Q: What does LC-ωPBE give for SnGa4S7 (space group Pc) (structure from r2SCAN relaxation)?
A: The computed direct gap Eg^dir is 8.30 eV.
When SnGa4S7 (Pc) is measured, the band gap is 3.1 eV (monoclinic).

Task: estimate the r2SCAN0 result for scheelite-type BaWO4 (space group I41/a) (on the r2SCAN structure).
Answer: computed direct gap Eg^dir 7.47 eV

Task: estimate the HSE06 result for monoclinic NiNaO2.
Answer: computed direct gap Eg^dir 2.66 eV

Task: estimate the HSEsol result for holmium orthoferrite (FeHoO3) (remark: 4f levels left out).
Answer: computed direct gap Eg^dir 3.53 eV
In experiments on it, the band gap is 2.07 eV (orthorhombic GdFeO3-type perovskite, powder, 300 K, UV-Vis-NIR absorption).